1. Hf₂ZnHgO₆ (hafnium zinc mercury oxide) (space group R3, No. 146): DFT-PBEsol direction-averaged hole mass mh (harmonic mean) 1.401 mₑ
2. WMoSe₂Te₂ (space group P3m1, No. 156), Bi_Te defect (next to 3 Mo), 1 in every 8 substituted: PBE+D3(BJ) lattice constant a 3.383 Å, c-axis length 13.23 Å, average nearest-neighbor distance at the 3-coordinate dopant site 2.865 Å, relative change in volume per atom 0.030 %
3. zinc-blende AlP (space group F-43m), (110) surface, 13.5 Å film: DFT-PBE conduction band minimum below the vacuum level 4.62 eV
4. Li₉Al₄ intermetallic (space group C2/m, No. 12), (001) slab, 15.5 Å slab: DFT-PBE (remark: doubtful: it includes the strain energy of another functional's geometry) surface energy 0.71 J m-2
5. ZnSiCS (space group R3m): DFT-PBEsol direction-averaged hole mass mh (harmonic mean) 0.478 mₑ, polycrystalline shear modulus in the Voigt-Reuss-Hill approximation 84.38 GPa, aggregate Young's modulus Y (VRH) 210.1 GPa, elastic constant C11 266.7 GPa, elastic constant C12 66.89 GPa
6. TiPdGe (titanium palladium germanide) (space group P6̄2m, No. 189), (101̄0) slab, 13.2 Å slab: DFT-r2SCAN surface energy 1.70 J m-2
7. cuprite (Cu₂O), (111) slab, 12.2 Å slab: HSEsol IP 5.75 eV [measured: ionisation energy 5.78 eV ((111) face, 90 K, 6 eV laser photoemission)]
8. Sc₂AlN₃ (scandium aluminum nitride) (space group P3̄m1, No. 164): DFT-PBE lattice constant a 3.102 Å, c-axis length 7.544 Å, mass per unit volume 4.197 g/cc, average nearest-neighbour interatomic distance 2.172 Å, average distance d_avg from Al to the 6 nearest atoms 2.120 Å
9. 6H-ZnS, (101̄0) slab, 11.1 Å slab: DFT-r2SCAN conduction band minimum below the vacuum level 3.89 eV [measured: ZnS (cubic, F-43m): electron affinity 3.9 eV (298 K)]
10. WSiC2 (space group P-4m2): DFT-PBE calculated electronic band gap 0.00 eV
11. β-KBiS₂, (112̄0) slab, 8.3 Å slab: DFT-PBEsol IP 4.42 eV
12. Mg₂HgZnTe₄ (magnesium mercury zinc telluride) (space group R3m, No. 160), (112̄0) slab, 9.1 Å slab: RPBE IP 5.37 eV
13. MgZnGeSiN₄ (space group P1, No. 1): PET-MAD-S 1.6+D3(BJ) (machine-learned potential) bulk modulus K 182 GPa
14. Ge2SSe (space group P21/m), sheet, 3 layers: HSE06@PBE conduction band minimum below the vacuum level 3.35 eV
15. galena (PbS) (space group Fm3̄m, No. 225), As_S defect, 1 in every 16 substituted: DFT-r2SCAN substitution energy E_sub 1.82 eV
16. NaLaTi₂O₆ (sodium lanthanum titanium oxide) (space group I4̄2m, No. 121), Ca_Na defect, 1 in every 4 substituted: PBEsol+U (remark: doubtful) net spin magnetization integrated over the cell 0.021 Bohr magnetons, highest spin moment of any atom 0.003 Bohr magnetons
17. NaAgO (sodium silver oxide) (space group F4̄3m, No. 216), (110) slab, 10.1 Å slab: DFT-PBE surface energy 0.17 J m-2
18. Bi₂O₂Se (space group I4/mmm, No. 139), (101) slab, 3.7 Å slab: HSEsol IP 5.72 eV [measured: Bi2O2Se (I4/mmm): ionisation energy 5.1 eV (n-type, valence band level)]
19. LiNa₂CuSe₂ (lithium sodium copper selenide) (space group P6̄m2, No. 187): DFT-PBEsol calculated gap between the highest occupied and lowest unoccupied levels 0.277 eV
20. TiNbSi4 (space group F222), (110) surface, 6.2 Å film: DFT-PBE N(E) within ~0.2 eV of EF 0.602 states/eV per atom
21. Ag (space group Fm-3m), (110) surface, 8.8 Å film: DFT-PBE surface energy 0.87 J m-2 [measured: Ag (Fm-3m): mean surface energy 1.13 J/m²]
22. Hf2TiVO8 (space group Pm), In substituting for Hf (site 2 of 2), 1 in 4: TPSS net spin magnetization integrated over the cell 1 Bohr magnetons, highest spin moment of any atom 0.803 Bohr magnetons
23. Al3As2Bi (space group I-4m2), (100) surface, 4.2 Å film: RPBE IP 4.33 eV
24. calcite CaCO₃: PBE+U average electronic part of the relative permittivity 2.722, isotropically averaged refractive index n(λ → ∞) 1.650, birefringence (ne − no) -0.186 [measured: electronic permittivity 2.17 (along c, infrared reflectance), refractive index 1.58 (powder, pigment average, visible), size of the birefringence 0.164 (calcite, single crystal, at 1000 nm)]
25. Al₃As₂Sb (space group Imm2, No. 44): DFT-HSE06 calculated electronic band gap 1.76 eV
26. scheelite HfGeO₄, (001) slab, 5.3 Å slab: DFT-PBE conduction band minimum below the vacuum level 4.21 eV
27. orthorhombic Cu₂GeSe₃, (100) slab, 6.0 Å slab: DFT-PBEsol N(E) within ~0.2 eV of EF 0.478 states/eV per atom
28. Pd₅CdAs (palladium cadmium arsenide) (space group P4/mmm, No. 123), Pb_As defect, 1 in every 4 substituted: DFT-r2SCAN (remark: doubtful) N(E) within ~0.4 eV of EF 0.381 states/eV per atom
29. ferrite (Fe), (110) slab, 10.0 Å slab: optB88-vdW magnetic moment per atom 2.41 μ_B/atom
30. KNaTe (potassium sodium telluride) (space group Pnma, No. 62), (001) slab, 13.9 Å slab: HSE06@PBE calculated electronic band gap 2.54 eV
31. wurtzite InN (space group P6₃mc, No. 186): DFT-PBE E_form 0.10 eV per atom [measured: formation enthalpy -4.2 kcal/mol, or -0.0911 eV/atom (298 K)]
32. GaInAsSb (space group P3m1, No. 156), (112̄0) slab, 4.4 Å slab: DFT-HSE06 conduction band minimum below the vacuum level 3.43 eV